Calculated properties

With PET-OMAD-S (machine-learned potential), we obtain for AlInMgS4 (space group I-4, no. 82) a bulk modulus of 33 GPa.

Calculations on Ge3Si4Sn (space group Cm, no. 8) with HSE yield a volume of 23 Å³ per atom.

With PBEsol+DMFT, we obtain for AsGeTe2Ti2 (space group P-4m2, no. 115) (on the lattice of Ti2SiAsTe2) a largest lasting moment of a d shell in the paramagnet of 0.112 μB, a largest instantaneous moment of a d shell of 1.616 μB and a mass enhancement of the quasiparticles of 1.149.

Calculations on FePd2Pt (space group Fmmm, no. 69) with vdW-DF-cx yield a calculated band gap of 0.0 eV.

Calculations on MoZrSnSe6 (space group R3) with HSE (remark: doubtful: the gap is so narrow that the bands may be inverted) yield a hole mass (harmonic mean over directions) of 0.976 m_e.

Calculations on CoMoCu (space group P4/nmm) with GGA-PBEsol yield a density of states within about 0.2 eV of the Fermi level of 0.777 states/eV per atom, an elastic constant C11 of 258.8 GPa, an elastic constant C12 of 263.0 GPa, an elastic constant C13 of 163.7 GPa, an elastic constant C33 of 329.0 GPa and an elastic constant C44 of 86.55 GPa.

With PET-OMAD-S (machine-learned potential), we obtain for AlAs4Ga2In (space group Pmm2, no. 25) (+1.6% biaxial strain in the (001) plane, other dimensions held) an energy relative to the unstrained cell of 5.066 meV/atom and a mean in-plane stress, positive in tension of 2.032 GPa.

Calculations on AsNbSi (space group P4/nmm, no. 129) (-3% biaxial strain in the (110) plane) with HSE03 yield a calculated band gap of 0.0 eV. Experimentally, unstrained AsNbSi (PbFCl type, P4/nmm) has a band gap of 0 eV (a metal, no gap).

With SCAN+rVV10, we obtain for Mg2STe (space group P3m1, no. 156) a volume of 27 Å³ per atom.

With MACE-MPA-0 (machine-learned potential), we obtain for Be2HgTe6Zn3 (space group P3m1, no. 156) a bulk modulus of 51 GPa.

Calculations on LaRhTe (space group F-43m) with GGA-PBEsol yield an elastic constant C44 of 25.05 GPa, a Poisson's ratio (Hill average) of 0.339, a longitudinal speed of sound in a polycrystal of 4.192 km/s, a transverse speed of sound in a polycrystal of 2.071 km/s and an elastic Debye temperature of 237.9 K.

With HSE, we obtain for Cl2IK (space group R-3m, no. 166) a volume of 34 Å³ per atom. In the lab, Cl2IK (P21/c) shows a volume of 33.47 Å³/atom (diffraction).

Calculations on Ca2AgSn (space group P4/mmm) with GGA-PBEsol (remark: doubtful) yield a mean Fermi velocity of 6.941 10⁵ m/s.

With HSE, we obtain for RbKZn2As2 (space group P-3m1) a calculated band gap of 1.2 eV.

Calculations on zinc blende CoN with AM05 yield a density of states within about 0.2 eV of the Fermi level of 0.703 states/eV per atom and a mean Fermi velocity of 5.087 10⁵ m/s.

Calculations on FO3SeY (space group P2_1/m, no. 11) (+1.5% uniaxial strain along [100]) with r²SCAN+D3(BJ)-ATM yield a lowest optical phonon at the zone centre (negative if imaginary) of 48.59 cm⁻¹, a mean electronic relative permittivity of 2.825 and a long-wavelength refractive index (mean over directions) of 1.681.

With r²SCAN+SOC, we obtain for AgZn3 (space group I4/mmm, no. 139) a density of states within about 0.2 eV of the Fermi level of 0.250 states/eV per atom.

Calculations on Hf3N4Zr (space group I4/mmm, no. 139) (on the lattice of ZrTi3N4) with r²SCAN yield a phonon-limited resistivity at 300 K of 9 μΩ cm.

Calculations on B6Nb2Sc (space group P6/mmm, no. 191) with HSE yield a formation energy of -0.9 eV per atom.

Calculations on HfP2ScTi2 (space group P4mm, no. 99) with LDA yield a density of states within about 0.4 eV of the Fermi level of 0.614 states/eV per atom.

Calculations on BiGeTe3 (space group P-31m, no. 162) with LDA yield a shear modulus (Hill average) of 15.21 GPa, a Young's modulus (Hill average) of 38.75 GPa, an elastic constant C11 of 65.72 GPa, an elastic constant C12 of 22.20 GPa, an elastic constant C13 of 17.57 GPa and an elastic constant C33 of 30.57 GPa.

With HSE, we obtain for CdScZnZr (space group I4/mmm, no. 139) a calculated band gap of 0.0 eV.

Calculations on CrCuO2 (space group Cmcm, no. 63) (at 6 GPa) with PBEsol+SOC yield a largest spin moment on one atom of 2.582 μB and a largest orbital moment on one atom, in size of 0.028 μB. In the lab, CrCuO2 (R-3m) at ambient pressure shows an ordered moment of 2.8 μB (single crystal, for Cr, 5 K, neutron diffraction).

Calculations on Cl4K3Na (space group Cmmm, no. 65) with MACE-MPA-0 (machine-learned potential) yield a formation energy of -2.0 eV per atom.